{"compound": "Sn₄Ge₂HfSiO₁₆", "space_group": "Fmmm, no. 69", "system": "+3.6% shear strain between [001] and [010]", "method": "DFT-r2SCAN", "hole eff. mass (directional harmonic avg.) [m_0]": 1.947, "total energy per atom referenced to zero strain [meV atom⁻¹]": 2.386, "shear stress [GPa]": 1.949}
{"compound": "ZrWC", "space_group": "P42/mcm", "method": "DFT-PBEsol", "electronic DOS in a window of about ±0.4 eV centered on the Fermi energy [states/eV per atom]": 0.468, "total-energy difference E − E(ordered Ima2) [meV atom⁻¹]": 18.77}
{"compound": "Bi₂RuFeO₆", "space_group": "R3, no. 146", "method": "MACE-MPA-0 (machine-learned potential)", "bulk modulus B0 [GPa]": 102}
{"compound": "W2AuAl5", "space_group": "P4/mmm", "method": "RPBE", "remark": "doubtful", "electronic DOS in a window of about ±0.2 eV centered on the Fermi energy [states/eV per atom]": 0.201}
{"compound": "Na₁₀EuCd₁₂", "space_group": "I4̄3m, no. 217", "method": "PBE+U", "magnetization M [μB per atom]": 0.31}
{"compound": "MoSSe", "space_group": "P6̄m2, no. 187", "system": "+1.6% biaxial strain in the (0001) plane, other dimensions held", "method": "PBE+D3(BJ)", "remark": "doubtful", "static k value": 14.1}
{"compound": "TlAsGe₂N₄", "space_group": "I4̄, no. 82", "system": "at 8 GPa", "method": "DFT-PBEsol", "mean atomic volume [Å³/atom]": 12.6}
{"compound": "ScInAl₂O₆", "space_group": "R3, no. 146", "system": "+2% biaxial strain in the (11-20) plane, other dimensions held", "method": "MACE-MPA-0 (machine-learned potential)", "total energy per atom referenced to zero strain [meV atom⁻¹]": 9.266, "mean in-plane stress (negative in compression) [GPa]": 6.898}
{"compound": "HgZnTe₂", "space_group": "R3m, no. 160", "method": "DFT-PBEsol", "mean atomic volume [Å³/atom]": 31.2}
{"compound": "In2SeS", "space_group": "P-3m1", "method": "revPBE+D3(BJ)", "mean atomic volume [Å³/atom]": 27.7}
{"compound": "Mg3PdCo8", "space_group": "P-4m2", "method": "SevenNet-l3i5 (machine-learned potential)", "bulk modulus B0 [GPa]": 135}
{"compound": "W3VSi8", "space_group": "C2/m", "method": "PET-OMat-S (machine-learned potential)", "ΔEf [eV per atom]": -0.36}
{"compound": "CoNiIn", "space_group": "P3m1", "system": "+2% biaxial strain in the (0001) plane", "method": "DFT-PBE", "magnetization M [μB per atom]": 0.40}
{"compound": "tantalum pentoxide", "space_group": "Cmmm, no. 65", "system": "+1% biaxial strain in the (100) plane", "method": "HSE06@PBE", "calculated minimum direct energy gap [eV]": 4.511, "expt.": "unstrained Ta2O5 (Amm2): band gap = 4.0 eV (powder, diffuse reflectance)"}
{"compound": "CdAl₂", "space_group": "P3̄m1, no. 164", "method": "DFT-PBEsol", "ΘD (elastic) [K]": 223.2}
{"compound": "ScInN2", "space_group": "C2/m", "system": "+2% biaxial strain in the (001) plane", "method": "DFT-PBEsol", "longest In bond length in the first coordination shell [angstrom]": 2.374, "strain component in the direction normal to (001) [%]": -1.591}